Calculated properties

* BaV2Sb2O7 [R32, No. 155]: r²SCAN largest single-site spin moment (m_max) 1.740 μB
* BiNiO3 [R3c, No. 161], (11-20) plane strained biaxially by +4.5%: revPBE largest single-site spin moment (m_max) 0.705 μB [experiment: unstrained BiNiO3 (P-1): ordered moment 1.76 μB (for Ni, 5 K, neutron powder diffraction)]
* FeNiCl4 [C2/m, No. 12]: vdW-DF-cx largest single-site spin moment (m_max) 3.623 μB
* LuYCo8B8 [P-4m2, No. 115]: PBE largest single-site spin moment (m_max) 0.000 μB
* CuCrO2 [C2/m, No. 12]: PBEsol+U largest single-site spin moment (m_max) 2.749 μB [experiment: CuCrO2 (R-3m): ordered moment 2.8 μB (for Cr, give or take 0.2, the largest moment of an elliptical helix, at 5 K, by neutron diffraction, on a single crystal)]
* ZnCdCuO3 [P4mm, No. 99]: HSE06 (remark: doubtful: a missing or small moment may come from starting with too little spin, or none) largest single-site spin moment (m_max) 0.000 μB
* BaMnO3 [P6_3mc, No. 186]: r²SCAN largest single-site spin moment (m_max) 2.780 μB [experiment: BaMnO3 (hexagonal, P63/mmc): ordered moment 3 μB (for Mn, 1.8 K)]
* MnCl2 [C2/m], +2% uniaxial strain along [100]: HSE06 largest single-site spin moment (m_max) 4.554 μB
* RbCrTi3O8 [Cm]: r²SCAN largest single-site spin moment (m_max) 2.850 μB
* BiFeO3 [R3m]: LDA+U largest single-site spin moment (m_max) 4.134 μB [experiment: BiFeO3 (R3c): ordered moment 3.8 μB (for Fe, approximate)]
* LiMnBiF6 [P321, No. 150]: PBE+U largest single-site spin moment (m_max) 4.680 μB
* CsVBr3 [P63/mmc], +3% biaxial strain in the (10-10) plane: r²SCAN (remark: not the ground state) largest single-site spin moment (m_max) 2.590 μB, E_strain 6.269 meV atom⁻¹, mean in-plane stress (negative in compression) 0.963 GPa [experiment: unstrained CsVBr3 (CsNiCl3 type, P63/mmc): ordered moment 1.87 μB (for V, neutron diffraction)]
* Mn2CrFe3O8 [R-3m, No. 166]: PBE+U largest single-site spin moment (m_max) 4.500 μB
* Zr2CoP2 [P6_3/mmc, No. 194]: PBE largest single-site spin moment (m_max) 0.000 μB
* spinel CdCr2S4 [Fd-3m, No. 227], spins antiparallel between neighbouring (001) planes: r²SCAN largest single-site spin moment (m_max) 2.732 μB, total energy with respect to the ferromagnetically initialized calculation 48.23 meV per Cr atom [experiment: CdCr2S4 (normal cubic spinel, Fd-3m): ordered moment 3 μB (single crystal, for Cr, 2 K, SQUID magnetometry)]
* CrVO4 [Cmmm, No. 65], P2/m before relaxation: HSE06 largest single-site spin moment (m_max) 2.750 μB [experiment: CrVO4 (Cmcm): ordered moment 2.1 μB (for Cr, 4.2 K)]